DFT results

1. In4GaAs5 [I-4]: mBJ calculated band gap 0.7 eV; vs observed: In0.8Ga0.2As (alloy, zinc blende, F-43m): band gap 0.51 eV (film, 300 K, photoluminescence)
2. PbLa [Pm-3m, no. 221], on the lattice of LaIn: hybrid DFT (HSE06) calculated band gap 0.0 eV
3. Zr6MoCu [Pmmm]: DFT (r2SCAN) calculated band gap 0.0 eV
4. Co2Ta [Fd-3m, no. 227], no spin: DFT (r2SCAN) calculated band gap 0.0 eV